{"compound": "Rb2PdH6", "space_group": "Fm-3m", "system": "+1% biaxial strain in the (001) plane", "method": "PBEsol", "remark": "doubtful", "mean electron mass [electron masses]": 0.71}
{"compound": "Sn4S4SeTe3", "space_group": "P3m1", "system": "+2% biaxial strain in the (0001) plane", "method": "r²SCAN-L", "density of states within about 0.4 eV of the Fermi level [states/eV per atom]": 0.230}
{"compound": "tetragonal MgF₂", "system": "under biaxial strain of -3% in the (001) plane", "method": "PBEsol+D3", "computed band gap [eV]": 7.19, "lab value": "unstrained MgF2 (P42/mnm): optical gap = 11.8 eV (single crystal, approximate one-photon absorption edge)"}
{"compound": "monoclinic Ag₂SnSbSe₄", "space_group": "P2/m", "system": "under biaxial strain of -1.2% in the (001) plane", "method": "PBEsol", "density of states within about 0.2 eV of the Fermi level [states/eV per atom]": 0.213, "energy relative to the unstrained cell [meV/atom]": 1.707, "mean in-plane stress, positive in tension [GPa]": -1.031}
{"compound": "Ni3In2", "space_group": "P-3m1", "method": "PBEsol", "density of states within about 0.2 eV of the Fermi level [states/eV per atom]": 0.815, "shear modulus (Hill average) [GPa]": 22.23, "Young's modulus (Hill average) [GPa]": 63.07, "elastic constant C11 [GPa]": 174.5, "elastic constant C12 [GPa]": 131.7, "elastic constant C13 [GPa]": 87.69}
{"compound": "monoclinic In₂Ga₄Te₅Se", "space_group": "Cm", "system": "under biaxial strain of -3% in the (010) plane", "method": "HSE06+D3", "computed band gap [eV]": 1.37}
{"compound": "CO2", "space_group": "P42/mnm", "system": "at 4 GPa", "method": "SevenNet-0+D3(BJ) (machine-learned potential)", "elastic constant C44 [GPa]": 15.93, "Poisson's ratio (Hill average)": 0.348, "lab value": "CO2 (Pa-3) at ambient pressure: Poisson's ratio = 0.26 (80 K)"}
{"compound": "cubic MgIrNiIn", "space_group": "F4̄3m", "method": "PET-OMat-S (machine-learned potential)", "energy of formation [eV per atom]": -0.23}
{"compound": "orthorhombic Nb₃B₄", "space_group": "Immm", "system": "+3.6% strain applied along the [100] axis", "method": "PET-OMat-S (machine-learned potential)", "energy relative to the unstrained cell [meV/atom]": 18.68, "uniaxial stress, positive in tension [GPa]": 14.98}
{"compound": "monoclinic Pt₂Pd₂GeSi₃", "space_group": "Pm", "method": "MACE-MPA-0 (machine-learned potential)", "bulk modulus [GPa]": 156}
{"compound": "normal spinel MgAl₂O₄", "system": "under biaxial strain of -0.5% in the (110) plane", "method": "rigid-ion Morse (force field)", "energy relative to the unstrained cell [meV/atom]": 0.541, "mean in-plane stress, positive in tension [GPa]": -1.853}
{"compound": "tetragonal LaCu₂O₄", "space_group": "I4₁/a", "method": "PBEsol+SOC", "net moment [μB per atom]": 0.11}